compound, symmetry, case, experiment, method, remark, result
AuC2Rb, No. 123, -, -, N12-SX, -, calculated energy band gap 2.8 eV
CCdHfZr, No. 12, "SL with (m, n) = (2, 2)", -, DFT-PBEsol, -, mean atomic volume 17 Å³ per atom
A15 Mo3Ge, Pm-3n, -, -, DFT-PBEsol, -, mean atomic volume 15 Å³ per atom
Ag2AlO4Sc, No. 10, "SL with (m, n) = (1, 1)", -, DFT-PBEsol, -, direction-averaged optical dielectric constant 6.185; mean long-wavelength refractive index 2.487
Cu3Ni3Ta2, No. 187, -, -, MACE-MPA-0 (machine-learned potential), -, mean atomic volume 13 Å³ per atom
Ag2SSeSr2Te4Y2, No. 38, -, -, DFT (r2SCAN), -, directionally averaged hole effective mass (harmonic mean) 0.401 m0
VC (vanadium(IV) carbide), No. 194, -, -, DFT-PBEsol, doubtful, net spin moment 0.0 Bohr magnetons per atom
Ba2Ir3Pt, No. 166, -, -, r2SCAN+SOC, -, "near-Fermi-level density of states (DOS, window half-width ≈ 0.4 eV) 0.750 states/eV per atom"
OPtSn, No. 29, -, -, DFT-PBEsol, -, average electron effective mass 0.26 m0
O2Pb3Sn2Sr3, No. 166, "SL with (m, n) = (2, 2)", -, DFT-PBEsol, -, ΔHf -1.0 eV atom⁻¹
AlNbTa, No. 194, -, -, hybrid DFT (HSE06), -, calculated energy band gap 0.0 eV
USbAsO6, Cm, 1 + 1 superlattice, -, MACE-MPA-0+D3(BJ) (machine-learned potential), -, Γ-point frequency of the computational cell's topmost phonon branch 813.5 cm⁻¹
AgAuK2P2Rb2, No. 5, "SL with (m, n) = (1, 1)", -, DFT (r2SCAN), -, mean atomic volume 30 Å³ per atom
TaMoRhCu5, Cm, 2 + 2 superlattice, -, hybrid DFT (HSE06), doubtful: it includes the strain energy of another functional's geometry, ΔHf 0.2 eV atom⁻¹
C2Cu2N2SSe, No. 6, "SL with (m, n) = (1, 1)", -, hybrid DFT (HSE06), -, mean atomic volume 19 Å³ per atom
Rh2AlGa, R-3m, 2 + 2 superlattice, -, PET-MAD-S 1.6 (machine-learned potential), -, mean atomic volume 13 Å³ per atom
IrMg2RuZn2, No. 38, "SL with (m, n) = (1, 1)", -, DFT-PBEsol, -, density ρ 9.006 g cm⁻³; avg. NN distance rNN 2.656 angstrom; lattice constant a 4.312 angstrom; length of lattice vector b 2.995 angstrom; unit cell dimension c 13.50 angstrom; avg. distance from Ir to its 12 NNs 2.745 angstrom
InS (indium(II) sulfide), No. 225, -, InS (Pnnm): volume 23.29 Å³/atom (diffraction), HSE12s, -, mean atomic volume 22 Å³ per atom
Sc4CuAuZnAl, R-3m, 2 + 2 superlattice, -, r2SCAN+SOC, -, "near-Fermi-level density of states (DOS, window half-width ≈ 0.4 eV) 0.715 states/eV per atom"
Hg2SSe, No. 115, "SL with (m, n) = (3, 3)", -, CHGNet 0.3.0 (machine-learned potential), -, VRH shear modulus G 6.15 GPa; E_VRH 17.66 GPa; Poisson's ratio (Hill) 0.437; polycrystalline P-wave velocity 2.728 km s⁻¹; transverse wave speed cT in a polycrystalline solid 0.913 km s⁻¹; Debye temperature from elastic wave velocities 100.8 K
NiAs-type TiSe, P63/mmc, -, -, PBEsol+DMFT, -, largest lasting magnetic moment of any d shell in the paramagnetic regime 0.263 Bohr magnetons; maximum equal-time d-shell moment 1.666 Bohr magnetons; quasiparticle mass enhancement 1.360
Ag2In2La, No. 139, -, -, hybrid DFT (HSE06), -, "near-Fermi-level density of states (DOS, window half-width ≈ 0.4 eV) 0.483 states/eV per atom"
GeMnNd, No. 129, -, -, PET-OMat-S (machine-learned potential), not the ground state, ΔHf -0.5 eV atom⁻¹
fcc nickel, -, -, -, GW (G0W0@PBEsol), -, "near-Fermi-level density of states (DOS, window half-width ≈ 0.4 eV) 1.535 states/eV per atom; spin polarization P close to the Fermi level -69.70 %"
BaLu2O2, No. 139, -, -, DFT-PBEsol, -, "near-Fermi-level density of states (DOS, window half-width ≈ 0.4 eV) 0.570 states/eV per atom"
CrB-type PtZr, -, -, -, HSE12s, -, "near-Fermi-level density of states (DOS, window half-width ≈ 0.4 eV) 0.394 states/eV per atom"
CoTa2, No. 140, -, "band gap 0 eV (C16, a metal, no gap)", hybrid DFT (HSE06), -, calculated energy band gap 0.0 eV
K2Na2PoTe, No. 99, "SL with (m, n) = (1, 1)", -, PBEsol+D3, -, average electron effective mass 0.18 m0
CdHg2S4Zn, No. 6, "SL with (m, n) = (2, 2)", -, hybrid DFT (HSE06), -, density ρ 6.046 g cm⁻³; avg. NN distance rNN 2.466 angstrom; lattice constant a 7.100 angstrom; length of lattice vector b 4.081 angstrom; unit cell dimension c 13.60 angstrom; conventional-cell β 99.64 deg
Hf2Zr2CuZnGa2, R-3m, 2 + 2 superlattice, -, SevenNet-0 (machine-learned potential), -, ΔHf -0.4 eV atom⁻¹
Ni3HgGa2, P4/mmm, -, -, DFT-PBEsol, -, ΔHf -0.3 eV atom⁻¹
Co8Lu2NbV, No. 115, "SL with (m, n) = (1, 1)", -, TASK, -, "near-Fermi-level density of states (DOS, window half-width ≈ 0.4 eV) 1.138 states/eV per atom; spin polarization P close to the Fermi level -23.77 %; maximum atom-resolved spin moment 2.220 Bohr magnetons"